| Crystal | Symmetry | Case | Functional | Remark | Volume [Å³/atom] | observed |
|---|---|---|---|---|---|---|
| Ba2CdSe2F2 | P-4m2 | - | GGA-PBEsol | - | 24.2 | - |
| C7H5Br2NO2 | P-1 | -3% uniaxial strain along [001] | rVV10 | - | 11.9 | unstrained C7H5Br2NO2 (P-1): volume = 12.35 Å³/atom (293 K, diffraction) |
| Zr4S5Te3 | Pm | - | r²SCAN+D3(BJ) | - | 26.2 | - |
| BaAgSeF | P4/nmm | - | revPBE0 | - | 23.2 | - |
| ScV2 | P6/mmm | +1% isotropic strain within the (0001) plane | optPBE-vdW | - | 16.7 | - |
| TaI3Br | C2/m | - | SevenNet-0+D3(BJ) (machine-learned potential) | - | 33.3 | - |
| FePtCuNi2 | Cm | R3m configuration, 20% heteroatomic pairs | MACE-MPA-0 (machine-learned potential) | - | 12.7 | - |
| In8N2AsP3Sb2 | C2 | - | SevenNet-0 (machine-learned potential) | - | 26.1 | - |
| Hf2N2O | C2/m | -1% isotropic strain within the (001) plane | r²SCAN | - | 11.6 | - |
| BaSr2CaMg4Co4Ga8 | I4/mmm | - | r²SCAN | - | 20.5 | - |
| Ta3Ru | P4/mmm | -0.75% isotropic strain within the (001) plane | r²SCAN | - | 16.7 | - |
| B19 TiAu | Pmma | at 2.5 GPa | GGA-PBEsol | - | 16.0 | TiAu (Pm-3m) at ambient pressure: volume = 17.23 Å³/atom (diffraction) |
| Au3Cd | I4/mmm | +2% strain applied along the [110] axis | PET-OMat-S (machine-learned potential) | - | 18.6 | unstrained Au3Cd (P4/mmm): volume = 17.46 Å³/atom (diffraction) |
| Ag2In2STe3 | C2 | - | MACE-MPA-0 (machine-learned potential) | - | 32.4 | - |
| Kr | P63/mmc | - | r²SCAN+D3(BJ)-ATM+SOC | - | 46.7 | - |
| rock-salt aluminum nitride | - | -1.5% strain applied along the [001] axis | MEAM (force field) | - | 8.5 | unstrained AlN (P63mc): volume = 10.43 Å³/atom (diffraction) |
| AuNaS | Cmcm | - | r²SCAN | - | 23.1 | - |
| Mn2Co3Au3 | Pmmm | - | HISS | doubtful: it relaxed to a cell whose proportions differ from the given one's by over 8% | 15.5 | - |
| Ac2SeTeBr2 | P-3m1 | - | M06-SX | - | 32.3 | - |
| MoNb2WSe8 | Pmm2 | - | GFN1-xTB (tight binding) | - | 18.5 | - |
| SrMnBi2 | I-4m2 | at 3 gigapascals | r²SCANh | - | 28.6 | SrMnBi2 (I4/mmm) at ambient pressure: volume = 30.32 Å³/atom (diffraction) |
| magnesium tin nitride | Cm | - | TPSS | - | 14.3 | - |
| Ga3AlPSb3 | R3m | - | SevenNet-l3i5 (machine-learned potential) | - | 27.2 | - |
| Pd3Ni13 | P-6m2 | at 2.5 GPa | r²SCAN | - | 11.4 | - |